DFT results

Calculations on K₂CdGe (No. 63) with PBEsol yield a G_VRH of 9.78 GPa, a modulus of elasticity (Hill average) of 24.71 GPa, a ν_VRH of 0.264, a polycrystalline longitudinal sound velocity of 3.021 km/s, a polycrystalline shear wave velocity of 1.710 km/s and a Debye temperature ΘD from the average sound velocity of 177.1 K.
Calculations on SnGeO₄ (No. 65) with PBEsol yield a G_VRH of 105.2 GPa, a modulus of elasticity (Hill average) of 270.5 GPa, a ν_VRH of 0.286, a polycrystalline longitudinal sound velocity of 7.320 km/s and a polycrystalline shear wave velocity of 4.008 km/s.
Calculations on ilmenite NiTiO3 (R-3) (at 4 GPa) with PBEsol yield a magnetic moment per atom of 0.40 μB per atom. As measured, NiTiO3 (R-3) at ambient pressure has a saturation moment per atom of 0.446 μB (in a saturating field, 1.5 K, pulsed-field magnetisation).
With HSE06, we obtain for La₅P₄As (No. 71) (remark: doubtful: the gap is so narrow that the bands may be crossed or inverted) a calculated minimum direct energy gap of 0.489 eV.
With r2SCAN, we obtain for ZnScBi (P4/nmm) an E_f of -0.38 eV per atom.
With rMS-RPBEl, we obtain for C₆H₈Cl₂N₂Pd (No. 13) an average electron effective mass of 1.88 m_0.
Calculations on Ta₂VWN₄ (No. 156) (-3.6% equibiaxial strain in (0001)) with r²SCAN+rVV10 yield a calculated band gap of 0.00 eV.
With PBEsol, we obtain for CdGePSb (No. 9) (P1 atomic arrangement with 67% mixed pairs) a volume of 26.1 A^3/atom.